Simulation summary

Co₅Ge (P-3m1, no. 164), at 5 GPa by r2SCAN → lattice constant a 3.965 Å, lattice constant c 4.872 Å, density 9.194 g/cm³, mean distance to the nearest neighbour 2.403 Å, shortest distance from Ge to its first shell of neighbours 2.424 Å, longest distance from Ge to its first shell of neighbours 2.436 Å
SnPt₅P (P4/mmm, no. 123) by r2SCAN → lattice constant a 3.955 Å, lattice constant c 7.111 Å, density 16.80 g/cm³, mean distance to the nearest neighbour 2.539 Å
Cu₃AlPt₂TaTi (Pmm2, no. 25), -3% biaxial strain in the (001) plane by r2SCAN → lattice constant a 3.744 Å, lattice constant b 3.789 Å, lattice constant c 7.924 Å, density 12.36 g/cm³, mean distance to the nearest neighbour 2.599 Å, shortest distance from Al to its first shell of neighbours 2.569 Å
PtGe3Ni2Si3 (Amm2), at 8 GPa by r2SCAN → lattice constant a 3.704 Å, lattice constant b 10.41 Å, lattice constant c 6.519 Å, density 8.123 g/cm³, mean distance to the nearest neighbour 2.410 Å, shortest distance from Ni to its first shell of neighbours 2.366 Å
Cd3SnSe4 (I-42m) by r2SCAN → lattice constant a 6.303 Å, lattice constant c 12.52 Å, density 5.154 g/cm³, mean distance to the nearest neighbour 2.695 Å
Sc₂S₂Te (Immm, no. 71), +1.5% biaxial strain in the (001) plane by HSE06 → lattice constant a 3.965 Å, lattice constant b 5.167 Å, lattice constant c 12.49 Å, density 3.656 g/cm³, mean distance to the nearest neighbour 2.641 Å, shortest distance from Te to its first shell of neighbours 2.914 Å
Zn₃STe₂ (Imm2, no. 44) by r2SCAN → lattice constant a 4.162 Å, lattice constant b 12.48 Å, lattice constant c 5.845 Å, density 5.288 g/cm³, mean distance to the nearest neighbour 2.446 Å
C5FeS5 (C2/c), at 2 GPa by r²SCAN+rVV10 → lattice constant a 12.39 Å, lattice constant b 7.128 Å, lattice constant c 10.50 Å, density 2.160 g/cm³, mean distance to the nearest neighbour 1.561 Å, shortest distance from Fe to its first shell of neighbours 1.763 Å
Fe₃Ge (Fm-3m, no. 225), +1.5% uniaxial strain along [111] by PBEsol → lattice constant a 5.649 Å, density 8.850 g/cm³, mean distance to the nearest neighbour 2.436 Å, shortest distance from Ge to its first shell of neighbours 2.436 Å, longest distance from Ge to its first shell of neighbours 2.477 Å, mean transverse strain -0.351 %; vs measured: Fe3Ge (Fm-3m): a = 5.77 Å (nanostructure, HAADF-STEM)
Al₄Ni₂PtIr (I4mm, no. 107) by r2SCAN → lattice constant a 4.061 Å, lattice constant c 12.60 Å, density 9.793 g/cm³, mean distance to the nearest neighbour 2.535 Å
PbTe₂ (I4/mcm, no. 140) by PBEsol → lattice constant a 6.909 Å, lattice constant c 8.068 Å, density 7.975 g/cm³, mean distance to the nearest neighbour 2.977 Å
C2Cl4N3P (Cmcm) by HSE06+D3 → lattice constant a 7.288 Å, lattice constant b 12.87 Å, lattice constant c 8.765 Å, density 1.929 g/cm³, mean distance to the nearest neighbour 1.553 Å, shortest distance from C to its first shell of neighbours 1.306 Å
Cu₆CoPt (P4/mmm, no. 123) by PBEsol → lattice constant a 3.635 Å, lattice constant c 7.123 Å, density 11.21 g/cm³, mean distance to the nearest neighbour 2.512 Å, shortest distance from Cu to its first shell of neighbours 2.493 Å, longest distance from Cu to its first shell of neighbours 2.597 Å
C₉H₇As₃ (P-1, no. 2), at 2 GPa by r²SCAN+D3(BJ) → lattice constant a 3.792 Å, lattice constant b 9.280 Å, lattice constant c 12.99 Å, density 2.545 g/cm³, mean distance to the nearest neighbour 1.253 Å, shortest distance from H to its first shell of neighbours 1.079 Å
C₆H₄BCl₃N₂Se (C2/m, no. 12), at 6 GPa by r²SCAN+D3(BJ) → lattice constant a 14.44 Å, lattice constant b 6.367 Å, lattice constant c 9.476 Å, density 2.587 g/cm³, mean distance to the nearest neighbour 1.337 Å, shortest distance from C to its first shell of neighbours 1.071 Å; vs measured: C6H4BCl3N2Se (C2/m): a = 15.302, b = 7.259, c = 10.037 Å (single crystal, single-crystal X-ray diffraction, on the paper's own axes)
Mg₂C₃ (Pnnm, no. 58) by HSE06 → lattice constant a 5.266 Å, lattice constant b 6.395 Å, lattice constant c 3.717 Å, density 2.246 g/cm³, mean distance to the nearest neighbour 1.668 Å, shortest distance from C to its first shell of neighbours 1.320 Å; vs measured: a = 5.279 Å (powder X-ray diffraction, on the paper's own axes), density 2.21 g/cm³ (X-ray density)